DFT results

At the PBEsol level, rock-salt NaCl (Fm-3m) (-1.6% uniaxial strain along [110]) (remark: without LO-TO splitting) shows a highest phonon wavenumber at q = 0 (without LO–TO splitting) of 178 1/cm. In the lab, NaCl (Fm-3m) shows a highest zone-centre phonon of 164 cm⁻¹ (film, far-infrared transmission).
According to LDA (VWN), Ga2CS (P6_3/mmc) has an average DOS within approximately ±0.2 eV of the Fermi level of 0.189 states/eV per atom.